Within GGA-PBEsol, orthorhombic MoZrSi2 in Pmm2 is found to have a formation energy from the elements of -0.4 eV per atom. cubic silver sulphide in Fm-3m was studied in GGA-PBEsol, where its volume per atom equals 19 Å^3/atom. Measurements on Ag2S (P21/c) find a volume of 18.90 Å³/atom (diffraction). nickel was studied in r²SCAN, where its density of states within about 0.2 eV of the Fermi energy equals 1.285 states/eV per atom, its mean Fermi speed equals 3.426 10⁵ m/s, its spin polarization near EF equals -77.57 %, its Hill-averaged shear modulus GH equals 107.0 GPa, its Hill Young's modulus EH equals 277.3 GPa and its C11 equals 315.9 GPa. As measured, it has a shear modulus of 77 GPa (annealed), a Young's modulus of 199.5 GPa (soft) and a C11 of 261 GPa. Li2ZrF6 in P-31m was studied in LDA (remark: doubtful), where its hole eff. mass (directional harmonic avg.) equals 2.041 m0. tetragonal FeAsP in P41212 was studied in GGA-PBE, where its highest spin magnetic moment among all atomic sites equals 1.440 μB. A two-dimensional (2D) nanosheet of molybdenum disulphide (isotropic in-plane strain of +0.8%) was studied in HSE06@PBE, where its E_vac − E_VBM equals 6.1 eV. Within PBE+D3(BJ), rhombohedral Bi3SbTe6 in R3m is found to have a cell parameter a of 4.358 Å, a lattice constant c of 60.32 Å, a crystallographic density Dx of 7.603 g/cc and a mean nearest-neighbour distance of 3.084 Å. cubic SnTiBa2O6 in Fm-3m was studied in LDA, where its volume per atom equals 13 Å^3/atom.